[DFT-PBE] ordered Zr0.5Ti0.5O2 (100) (space group I-4m2), 5.9 Å film: conduction band minimum below the vacuum level = 4.06 eV
[PBE0@PBE] Al6AsP2Sb3 (space group Cm), (010) surface, 18.6 Å film: conduction band minimum below the vacuum level = 3.83 eV
[DFT-PBEsol] Sr3P4 (space group Fdd2), (010) surface, 12.9 Å film: conduction band minimum below the vacuum level = 2.40 eV
[DFT-HSE06] Ge2BiSbTe5 (010) (space group Cm), 9.1 Å film (remark: doubtful: the cell's symmetry or starting geometry may have kept it from a lower structure): conduction band minimum below the vacuum level = 4.46 eV
[DFT-r2SCAN] zinc-blende GaP (space group F-43m), (110) surface, 7.8 Å film: conduction band minimum below the vacuum level = 4.09 eV; vs experiment: electron affinity 3.74 eV ((110) face, photoemission ionisation energy less the band gap)
[DFT-PBE] theta-alumina (100), 11.6 Å film: conduction band minimum below the vacuum level = 2.56 eV; vs experiment: Al2O3 (phase not stated): electron affinity 1 eV
[r2SCAN+rVV10] ordered PbTe0.25S0.25Se0.5 (100) (space group I4/mmm), 12.3 Å film: conduction band minimum below the vacuum level = 3.47 eV
[PBE+D3(BJ)] wurtzite gallium antimonide (11-20) (space group P6_3mc), 6.5 Å film: conduction band minimum below the vacuum level = 4.24 eV; vs experiment: GaSb (zincblende, F-43m): electron affinity 4.03 eV (300 K)